Calculated properties

r²SCAN+rVV10 run on NaTl3V2O6F2 (space group P-3m1) finished: ρ_calc = 6.26 g cm⁻³, ΔE vs. competing phases = 30 meV per atom, cohesive energy Ec = 4.82 eV per atom
DFT (r2SCAN) run on intermetallic HfWRe (space group No. 63) finished: enthalpy of formation = -0.32 eV per atom
r²SCAN+rVV10 run on vanadium oxydifluoride (VOF2) (space group No. 9) finished: V/N = 11.9 Å^3/atom
DFT (r2SCAN) run on CaSc2ON2 (space group No. 139) finished: enthalpy of formation = -2.43 eV per atom
r²SCAN+rVV10 run on UTiO5 (space group P21) finished: average potential for lithium uptake down to 0.05 V = 0.74 V, specific capacity Q for Li at potentials ≥ 0.05 V = 708 mAh/g, volume change on Li uptake down to 0.05 V = 62 %
DFT (r2SCAN) run on Ta4BeB7 (tantalum beryllium boride) (space group No. 187) finished: V/N = 9.3 Å^3/atom
DFT (r2SCAN) run on copper disulfide (CuS2) (space group No. 205) finished: ρ_calc = 4.38 g cm⁻³, cohesive energy Ec = 3.45 eV per atom, density of states at the Fermi level = 0.481 per eV per atom [experimental value: density 4.24 g/cm³ (pyrite type)]
DD-r²SCANH run on lithium hydroxide (LiOH) (space group No. 40) finished: calculated band gap Eg = 9.37 eV
DFT (r2SCAN) run on Rb2SbCl6 (space group No. 12) finished: V/N = 29.8 Å^3/atom [experimental value: Rb2SbCl6 (Fm-3m): volume 28.96 Å³/atom (293 K, diffraction)]
DFT (r2SCAN) run on La2MnAlO6 (space group I4/mmm) finished: enthalpy of formation = -3.25 eV per atom
r²SCAN+rVV10 run on Cs2CoCrS4 (cesium cobalt chromium sulfide) (space group No. 70) finished: maximum local moment m_max = 2.14 μB, magnetisation μ0M = 0.00 T, FM stabilisation energy against the most favourable competing order = -66 meV per magnetic atom
hybrid DFT (HSE06) run on copper niobium selenide (Cu3NbSe4) (space group No. 121) finished: calculated smallest direct gap = 1.91 eV [experimental value: Cu3NbSe4 (P-43m): smallest direct gap 2.45 eV (powder, optical absorption)]
DFT (PBE) run on FeHf2O5 (space group Cmcm) finished: net magnetization = 0.00 μB/atom
r²SCAN+rVV10 run on Na2Pb2Fe5O11 (sodium lead iron oxide) (space group No. 1) finished: V/N = 13.4 Å^3/atom
DFT (r2SCAN) run on AgY2PSe2 (space group P-3m1) finished: net magnetization = 0.00 μB/atom
r²SCAN+U run on Sr3CoPdO5 (strontium cobalt palladium oxide) (space group No. 20) finished: maximum local moment m_max = 2.42 μB, magnetisation μ0M = 0.00 T, FM stabilisation energy against the most favourable competing order = -32 meV per magnetic atom